Simulation summary

In experiments on unstrained AlP (F-43m), the zone-centre TO phonon is 54.6 meV, or 440 cm⁻¹ (300 K). According to GFN1-xTB (tight binding), cubic AlP ((110) in-plane biaxial strain of +1.2%) (remark: without LO-TO splitting) has an ω_max(Γ) of 362 cm^-1.
According to PET-MAD-S 1.6 (machine-learned potential), LiMgPtSn (space group #216) (remark: without LO-TO splitting) has an ω_max(Γ) of 347 cm^-1.
According to PET-MAD-S 1.6 (machine-learned potential), CdHgZnS3 (space group P3m1) (-2% biaxial strain in the (0001) plane) (remark: without LO-TO splitting) has an ω_max(Γ) of 332 cm^-1.
According to PBEsol, Cd3Se2Te (space group #156) (remark: without LO-TO splitting) has an ω_max(Γ) of 188 cm^-1.
At the PET-OMAD-S (machine-learned potential) level, TaW (space group Cmmm) (remark: without LO-TO splitting) shows an ω_max(Γ) of 195 cm^-1.
According to PET-OMat-S+D3(BJ) (machine-learned potential), BeGa2O4 (space group #11) (ε_biax = +3.6% in the (001) plane, all other strains zero) (remark: without LO-TO splitting) has an ω_max(Γ) of 773 cm^-1.
At the PBEsol level, CsCl-type RuSi (space group Pm-3m) (-3% uniaxial strain along [001]) (remark: without LO-TO splitting) shows an ω_max(Γ) of 256 cm^-1.
At the GFN1-xTB (tight binding) level, ordered Sn0.125Si0.375Ge0.5 (space group #215) (remark: without LO-TO splitting) shows an ω_max(Γ) of 334 cm^-1.
According to PET-OMat-S (machine-learned potential), Nb8Ni2SiSb (space group P422) (remark: without LO-TO splitting) has an ω_max(Γ) of 417 cm^-1.
According to PBEsol, BaInBO3F2 (space group #190) (remark: without LO-TO splitting) has an ω_max(Γ) of 1264 cm^-1.
Experiment gives GeSe (gamma, hexagonal layered, P63mc) a highest zone-centre phonon of 269 cm⁻¹ (Raman spectroscopy). According to optB88-vdW, rhombohedral GeSe (space group #160) (remark: without LO-TO splitting) has an ω_max(Γ) of 147 cm^-1.
Measurements on unstrained CsBrF6 (R-3) find a highest zone-centre phonon of 562 cm⁻¹ (powder, Raman). At the PBEsol level, CsBrF6 (space group #148) (uniaxial strain ε = -2.25% along [0001]) (remark: without LO-TO splitting) shows an ω_max(Γ) of 552 cm^-1.
At the GFN1-xTB (tight binding) level, Ga2PAs (space group P3m1) (on the lattice of In2PAs) (remark: without LO-TO splitting) shows an ω_max(Γ) of 228 cm^-1.
As measured, ZrO2 (P42/nmc) has a highest zone-centre phonon of 648 cm⁻¹ (tetragonal, powder, Raman spectroscopy). According to LDA, ZrO2 (space group #137) (remark: without LO-TO splitting) has an ω_max(Γ) of 669 cm^-1.
At the PBEsol level, Sr2ZnN2 (space group #139) (ε_biax = +2% in the (100) plane, all other strains zero) (remark: without LO-TO splitting) shows an ω_max(Γ) of 629 cm^-1.
At the PBEsol level, ordered Hf0.25Zr0.5Ti0.25O2 (space group #121) ((110) in-plane biaxial strain of -1%) (remark: without LO-TO splitting) shows an ω_max(Γ) of 734 cm^-1.